Computed values

SiC7 [P-43m], +0.8% biaxial strain in the (001) plane / DFT-PBE (remark: without LO-TO splitting) / highest-frequency Γ mode without LO–TO splitting: 1199 cm-1
TaSiGe2 [R3m] / PET-MAD-S 1.6 (machine-learned potential) (remark: without LO-TO splitting) / highest-frequency Γ mode without LO–TO splitting: 357 cm-1
SrMgSe2 [R-3m], under biaxial strain of +1.5% in the (0001) plane, other dimensions fixed / DFT-PBEsol (remark: without LO-TO splitting) / highest-frequency Γ mode without LO–TO splitting: 244 cm-1
Ga4PAs2Sb [Pm] / DFT-PBE (remark: without LO-TO splitting) / highest-frequency Γ mode without LO–TO splitting: 320 cm-1
YHg [Pm-3m], -1% (001) biaxial strain / DFT-PBEsol (remark: doubtful: differences from other cells or methods may come from unequal k-meshes, smearings or other settings; without LO-TO splitting) / highest-frequency Γ mode without LO–TO splitting: 104 cm-1
rocksalt RbCl [Fm-3m] / DFT-r2SCAN (remark: without LO-TO splitting) / highest-frequency Γ mode without LO–TO splitting: 120 cm-1; vs observed: RbCl (Fm-3m): highest zone-centre phonon = 118 cm⁻¹ (film, far-infrared transmission)
cubic SrF2 [Fm-3m] / DFT-PBE (remark: without LO-TO splitting) / highest-frequency Γ mode without LO–TO splitting: 271 cm-1; vs observed: highest zone-centre phonon = 383 cm⁻¹ (fluorite, 300 K)
rock-salt ZnTe [Fm-3m], on the lattice of MnTe / DFT (LDA) (remark: without LO-TO splitting) / highest-frequency Γ mode without LO–TO splitting: 97 cm-1; vs observed: unstrained ZnTe (F-43m): highest zone-centre phonon = 176.8 cm⁻¹ (inelastic neutron scattering at room temperature)
Pt5Te4 [P2_1/c] / PET-OMAD-S (machine-learned potential) (remark: without LO-TO splitting) / highest-frequency Γ mode without LO–TO splitting: 212 cm-1
rutile SnO2 / DFT-PBEsol (remark: without LO-TO splitting) / highest-frequency Γ mode without LO–TO splitting: 733 cm-1; vs observed: highest zone-centre phonon = 782 cm⁻¹ (rutile, single crystal, B2g)
NiRu2Zn [P4/mmm] / revPBE (remark: without LO-TO splitting) / highest-frequency Γ mode without LO–TO splitting: 245 cm-1
LiLaCdAs2 [Pmmm] / DFT-PBEsol (remark: without LO-TO splitting) / highest-frequency Γ mode without LO–TO splitting: 372 cm-1